formula & space group & case & theory & remark & result & measured \\
\hline
Ge₂La₂Se & No. 166 & - & LDA & without LO-TO splitting & highest zone-center phonon frequency 193 cm⁻¹ & - \\
Ru₂Cu₂Zn₃Cd intermetallic & No. 69 & +2% biaxial strain in the (001) plane & SevenNet-0 (machine-learned potential) & - & lowest optical phonon at the zone centre (negative if imaginary) 43.09 cm⁻¹ & - \\
BaBiMg₂Sb & No. 156 & - & r2SCAN & - & formation energy -0.88 eV per atom & - \\
TaPt2Cu & Pmmm & - & r2SCAN & - & volume 14.9 Å³ per atom & - \\
HfTiNi₆ intermetallic & No. 65 & - & PBEsol & - & elastic Debye temperature 424.5 K & - \\
Pt₂S₅SeZr & No. 8 & - & HSE06 & - & theoretical smallest direct gap 1.458 eV; hole mass (harmonic mean over directions) 0.380 m_e & - \\
Y₃Ru₂In intermetallic & No. 123 & - & HISS & - & density of states within about 0.4 eV of the Fermi level 0.379 states/eV per atom & - \\
Cu₂GeSnY₂ & No. 156 & - & PBEsol & - & lowest optical phonon at the zone centre (negative if imaginary) 101.6 cm⁻¹ & - \\
ScZnPO & P4/nmm & - & PET-OMAD-S (machine-learned potential) & without LO-TO splitting & highest zone-center phonon frequency 541 cm⁻¹ & - \\
As₂Sn₂Te₅ & No. 164 & +2% biaxial strain in the (0001) plane, other dimensions held & LDA & without LO-TO splitting & highest zone-center phonon frequency 173 cm⁻¹ & - \\
CCaNPt & No. 129 & - & r2SCAN & - & volume 13.1 Å³ per atom & - \\
Li₂Se₃Si & No. 44 & on the lattice of Li2GeSe3 & HSE06 & - & theoretical band gap 1.74 eV & - \\
GeSi₅Ta₂V & No. 5 & - & PBEsol & - & lowest optical phonon at the zone centre (negative if imaginary) 110.6 cm⁻¹; electron-phonon coupling constant λ 0.392; electrons' mean free path at 300 K 5.794 nm & - \\
elpasolite F₆GaKRb₂ & No. 225 & - & DD-r2SCANH & - & theoretical band gap 11.93 eV & - \\
copper niobium fluoride (CuNbF₆) & No. 225 & - & LDA & - & volume 15.9 Å³ per atom & - \\
AlSb & F-43m & at 3 GPa & DD-RSH-CAM & - & theoretical smallest direct gap 2.445 eV & AlSb (zincblende, F-43m) at ambient pressure: smallest direct gap 2.22 eV (298 K, electroreflectance) \\
half-Heusler GePdTi & - & - & HSE06 & - & volume 17.1 Å³ per atom & GePdTi (P-62m): volume 15.52 Å³/atom (293 K, diffraction) \\
Al₂Ge₂O₇ & No. 12 & - & r2SCAN+D3(BJ) & - & lowest optical phonon at the zone centre (negative if imaginary) -88.15 cm⁻¹; mean electronic relative permittivity 3.170; long-wavelength refractive index (mean over directions) 1.780 & - \\
MgTaAu₂ intermetallic & No. 47 & - & vdW-DF-C09 & - & density of states within about 0.2 eV of the Fermi level 0.574 states/eV per atom; mean Fermi velocity 6.585 10⁵ m/s & - \\
LaFeGe & I41md & - & r2SCAN & not the ground state; without LO-TO splitting & highest zone-center phonon frequency 246 cm⁻¹ & - \\
Lu₂S₂Te & No. 71 & - & r2SCAN & doubtful & mean electron effective mass 0.35 electron masses & - \\
Al₃AsInP₃ & No. 25 & at 3 GPa & r2SCAN & - & longest distance from P to its first shell of neighbours 2.505 Å; change in volume -3.384 % & - \\
potassium sodium cadmium telluride (KNaCdTe₂) & No. 119 & - & r2SCAN & - & volume 34.1 Å³ per atom & - \\
CaLaAgSe3 & P21/m & - & r2SCAN & - & mean distance from the Se site to its first shell of neighbours 2.920 Å & - \\
potassium magnesium tin selenide (K₂MgSnSe₄) & No. 82 & - & PBEsol & - & hole mass (harmonic mean over directions) 0.676 m_e & - \\
LaIr₃Pt₂ intermetallic & No. 191 & - & r2SCAN & - & formation energy -0.56 eV per atom & - \\
TaZnAl₂ intermetallic & No. 119 & - & r2SCAN+rVV10 & - & density of states within about 0.2 eV of the Fermi level 0.315 states/eV per atom; mean Fermi velocity 6.015 10⁵ m/s & - \\
strontium copper oxide (SrCu₂O₂) & No. 141 & +2% uniaxial strain along [001], other dimensions held & HSE03 & - & theoretical smallest direct gap 3.012 eV & unstrained SrCu2O2 (I41/amd): band gap 3.3 eV \\
ClHTl & No. 139 & - & LDA & without LO-TO splitting & highest zone-center phonon frequency 4118 cm⁻¹ & - \\
AlAs₃In₃Sb & No. 160 & - & PBEsol & - & formation energy -0.19 eV per atom & - \\
wolframite-type ScNbO4 & P2/c & - & WC & - & theoretical band gap 3.43 eV & band gap 4.8 eV (monoclinic wolframite-type, powder, UV-vis diffuse reflectance) \\
orthorhombic GaLaO₃ & - & +1.5% shear strain between [001] and [010] & PET-MAD-S 1.6 (machine-learned potential) & - & lowest optical phonon at the zone centre (negative if imaginary) 53.81 cm⁻¹ & - \\